{"formula": "PbGeS2", "sg": "Pmc21", "xc": "r2SCAN+rVV10", "remark": "doubtful: it includes the strain energy of another functional's geometry", "ΔE_f [eV/atom]": -0.52}
{"formula": "zinc-blende cadmium sulfide", "case": "uniaxial [001] strain of -3%", "xc": "PW91", "elastic strain energy [meV/atom]": 1.945, "uniaxial stress (tension positive) [GPa]": -0.717}
{"formula": "zinc-blende cadmium selenide", "sg": "F4̄3m, no. 216", "case": "uniaxial [110] strain of -1%", "xc": "DFT-LDA", "mass per unit volume [g/cm³]": 5.854, "mean nearest-neighbour (NN) spacing [angstrom]": 2.602, "minimum distance from Se to its nearest neighbors [angstrom]": 2.602, "maximum distance from Se to its first-shell neighbors [angstrom]": 2.604, "average transverse strain [%]": 0.361, "measured": "unstrained CdSe (zinc blende, F-43m): density = 5.66 g/cm³"}
{"formula": "WMoS₂Se₂", "sg": "Pm, no. 6", "case": "under biaxial strain of -1.5% in the (001) plane", "xc": "HSE06@PBE", "calculated E_g [eV]": 1.25, "measured": "WMoS2Se2 (alloy, P63/mmc): optical gap = 1.74 eV (nanostructure, UV-Vis absorbance)"}